Calculated properties

ordered In0.5Ga0.5N in Pmc2_1, #26, neutral indium monovacancy (VIn), 32-atom cell / RPBE / calculated widest gap in the density of states around E_F 0.302 eV / calculated occupied-unoccupied gap 0.147 eV [expt.: In0.5Ga0.5N (alloy, wurtzite, P63mc): band gap 1.75 eV (film, 295 K, optical absorption)]
LiBi in P4/mmm, #123 / PBEsol / electronic density of states near the Fermi level (within about 0.4 eV) 0.303 states/eV per atom
B-niobium pentoxide / PBE / calculated widest gap in the density of states around E_F 2.552 eV / calculated occupied-unoccupied gap 2.552 eV [expt.: Nb2O5 (amorphous): band gap 3.4 eV]
ordered Rb0.5K0.5Cl (11-20) in R-3m, #166, 4.5 Å film / PBEsol / electron affinity 1.4 eV
Li4SeS in P4/mmm / MACE-MPA-0 (machine-learned potential) / mixing enthalpy with respect to Fm-3m Li2Se and Fm-3m Li2S 9.193 meV atom⁻¹
GaAlSe3 (010) in Cc, #9, 6.8 Å film / PBE / valence band maximum below the vacuum level 5.7 eV
stage-1 LiC6, neutral interstitial nitrogen atom (N_i), 42-atom cell, Li-rich / PBE (remark: doubtful: it includes the strain energy of another functional's geometry) / E_f 5.2 eV
tin dioxide in P6_3mc, #186, freestanding sheet, 3 layers / HSE06@PBE (remark: doubtful) / electron affinity 5.9 eV [expt.: SnO2 (P42/mnm): electron affinity 4.8 eV]
ordered Mg0.5Zn0.5Se, (11-20) surface slab, about 8 Å thick, with Te for the outermost Se / PBE+U / electron affinity 3.5 eV
hafnium oxide in P-3m1, #164, freestanding sheet, 1 layer / LDA / energy of cleavage 0.1 J/m^2
Li15Si4 in I-43d, #220, neutral silicon monovacancy (VSi), 38-atom cell, Li-rich / PBEsol / E_f -0.1 eV
TaMo3N4 in P-6m2, #187, neutral molybdenum-on-tantalum antisite (MoTa), 32-atom cell, from the pure elements / PBEsol / E_f 1.1 eV
hcp Zn in P63/mmc, (0001) surface, 20.9 Å film / PBE / electronic density of states near the Fermi level (within about 0.2 eV) 0.190 states/eV per atom
InGaNSb (11-20) in P3m1, #156, 7.7 Å film / PBE / electron affinity 4.2 eV
β-gallium oxide (100), 5.9 Å film / LDA / E_surf 0.7 J/m^2
ordered In0.75Al0.25N in Pm, #6, neutral indium-on-aluminum antisite (InAl), 32-atom cell / r2SCAN / mean radial shift ⟨Δr⟩ of the defect's first neighbours (negative if inward) 0.221 angstrom / largest displacement magnitude among host-lattice atoms 0.235 angstrom
wurtzite zinc telluride (10-10), 3.7 Å film / PBE+D3(BJ) / valence band maximum below the vacuum level 5.2 eV [expt.: ZnTe (cubic): ionisation energy 5.76 eV (298 K, photoelectric threshold)]
Hf3NbC4 in R-3m, #166 / PET-OMat-S (machine-learned potential) / C44 189.5 GPa / ν (Hill average) 0.210 / longitudinal acoustic velocity (polycrystalline average) 6.432 km s⁻¹ / speed of sound (shear waves, polycrystal) 3.895 km s⁻¹ / θ_D from elastic constants 556.5 K
Na4AgCl5 in C2/m, #12, tellurium substitutional on chlorine (TeCl) (site 3 of 3), 1 in 15 / r2SCAN / total spin moment per cell 0.999 Bohr magnetons / maximum site-projected spin moment 0.278 Bohr magnetons
TiNbCo4 in F-43m, #216, neutral niobium-on-titanium antisite (NbTi), 24-atom cell / PBE (remark: doubtful) / total spin moment per cell 5.567 Bohr magnetons
GeBiSbTe4 in R3m / HSE06 (remark: doubtful: the step to a band edge, which was taken from another method's bands, may not hold here) / calculated band-gap energy 0.3 eV [expt.: GeBiSbTe4 (trigonal, R-3m): band gap 0.2 eV]
BaPt5 in P6/mmm, Ag substituting for Pt (6-fold site), 3.33% Ag / PBE (remark: doubtful: the average over energy may be far from the value at the Fermi level itself, and can even change the other way) / electronic density of states near the Fermi level (within about 0.4 eV) 0.725 states/eV per atom
lead titanate in Amm2, #38 / PBE / mean atomic volume 13 Å3/atom [expt.: PbTiO3 (P4mm): volume 12.68 Å³/atom (298 K, diffraction)]
WMoTe4 in Cm / PBE+D3(BJ) / a 13.83 angstrom / lattice constant b 3.499 angstrom / c 6.061 angstrom / crystal density 9.043 g/cm3 / mean nearest-neighbour distance 2.712 angstrom / conventional unit cell angle β 98.41 deg